First-principles data

| crystal | space group | system | lab value | theory | remark | low-frequency dielectric constant |
|---|---|---|---|---|---|---|
| rhombohedral ScSb2InO6 | #146 | - | - | r²SCAN | doubtful | 10.2 |
| monoclinic SrCaAl4O8 | #6 | - | - | r²SCAN | - | 10.1 |
| monoclinic Al3InS4Se2 | #8 | - | - | PBEsol | - | 7.9 |
| rhombohedral Ca2CuO2Br | #166 | - | - | PBEsol | - | 8.3 |
| tetragonal Na2ZnGeTe4 | #82 | - | - | PBEsol | doubtful | 12.0 |
| monoclinic InWN3 | #11 | - | - | r²SCAN | doubtful: the cell may not be fully relaxed | 23.7 |
| tetragonal Li2AgAsS4 | #121 | ε_biax = +1.5% in the (100) plane | - | PBEsol | - | 8.7 |
| NiAs-type BaO | - | - | BaO (Fm-3m): static permittivity = 34 (dielectric measurement up to radio frequencies) | r²SCAN | - | 23.4 |
| triclinic ZnGa2Se3Te | #1 | - | - | PBEsol | doubtful | 11.8 |
| monoclinic LuSbO4 | #14 | - | - | PBEsol | - | 16.7 |
| Na2HgSe2 | I4/mmm | -0.8% biaxial strain in the (001) plane | - | r²SCAN | - | 7.0 |
| trigonal RbGeO6I | #149 | - | - | r²SCAN | - | 6.9 |